wurtzite BP, ε_[11-20] = -3%, uniaxial | HSE06 hybrid DFT | computed direct gap E<sub>g</sub>,dir: 3.204 eV [observed: BP (F-43m): smallest direct gap = 4.25 eV (film, photo- and electroreflectance)]
Ga<sub>2</sub>AlP<sub>2</sub>As (P3m1) | GGA-PBE | computed direct gap E<sub>g</sub>,dir: 1.098 eV
B2 CsBr, under 2 GPa | GW (G0W0 from PBE) | computed direct gap E<sub>g</sub>,dir: 6.833 eV [observed: CsBr (Pm-3m) at ambient pressure: band gap = 7.5 eV (mean value)]
In<sub>5</sub>GaSe<sub>6</sub>, atomically thin sheet, biaxially strained in plane by +1.5% | r2SCAN meta-GGA | computed direct gap E<sub>g</sub>,dir: 1.719 eV
h-WO<sub>3</sub> (P6/mmm) | GGA-PBE | computed direct gap E<sub>g</sub>,dir: 1.401 eV [observed: WO3 (P21/c): smallest direct gap = 3.5 eV (direct optical gap, photoelectrochemical)]
ordered Hf<sub>0.25</sub>Zr<sub>0.5</sub>Ti<sub>0.25</sub>O<sub>2</sub> (P2) | GW (G0W0 from PBE) | computed direct gap E<sub>g</sub>,dir: 4.721 eV
TiSi<sub>2</sub>C<sub>3</sub> (P3m1) | optB88-vdW | computed direct gap E<sub>g</sub>,dir: 1.179 eV
ordered W<sub>0.75</sub>Mo<sub>0.25</sub>O<sub>2</sub> (P-6m2) | optB88-vdW+U (remark: doubtful: the gap is so narrow that the bands may be crossed or inverted) | computed direct gap E<sub>g</sub>,dir: 1.100 eV
Cd<sub>2</sub>HgTe<sub>3</sub> (P3m1) | PBE0 | computed direct gap E<sub>g</sub>,dir: 1.393 eV
Li2BiNbO6 (R-3), +1% biaxial strain in the (0001) plane | GW (G0W0 from PBE) | computed direct gap E<sub>g</sub>,dir: 2.428 eV
LiGaO<sub>2</sub> (P6<sub>3</sub>/mmc) | r²SCANh | computed direct gap E<sub>g</sub>,dir: 4.155 eV [observed: LiGaO2 (orthorhombic, Pna21): band gap = 5.6 eV]
beta-Si<sub>3</sub>N<sub>4</sub> | HSE06@PBE | computed direct gap E<sub>g</sub>,dir: 6.038 eV [observed: Si3N4 (cubic spinel, Fd-3m): band gap = 4.8 eV (powder, soft X-ray absorption and emission spectroscopy)]
ThTi<sub>2</sub>O<sub>6</sub> (C2/c), under uniaxial strain of +1% in the [010] direction, other dimensions fixed | HSE06 hybrid DFT | computed direct gap E<sub>g</sub>,dir: 5.056 eV
TiSiO4 (P2) | GGA-PBEsol | computed direct gap E<sub>g</sub>,dir: 3.715 eV
ScAl3N4 (P3m1) | HSE06 hybrid DFT | computed direct gap E<sub>g</sub>,dir: 4.351 eV
MgS2 (R-3m) | revPBE+D3(BJ) | computed direct gap E<sub>g</sub>,dir: 1.135 eV